Computed values

MACE-MPA-0+D3(BJ) (machine-learned potential) gives LaGaO3 (Imma, #74) (uniaxial strain ∥ [001]: +1.5%) a mean atomic volume of 12 Å³/atom. Experimentally, unstrained LaGaO3 (Pnma) has a volume of 11.78 Å³/atom (diffraction).

PBEsol predicts that InYO3 (P3m1, #156) (remark: doubtful: the cell is unstable against strain in DFT) has a c11 of 233.9 GPa, a c12 of 171.4 GPa, a c13 of 108.6 GPa, a c33 of 174.2 GPa and a c44 of 59.36 GPa.

HSE06@PBE gives a 2D sheet of SnSeS a calculated lowest direct band-gap energy E_dir of 1.724 eV.

SevenNet-0 (machine-learned potential) gives In4GaAs2Sb3 (I-4m2) a c44 of 16.74 GPa.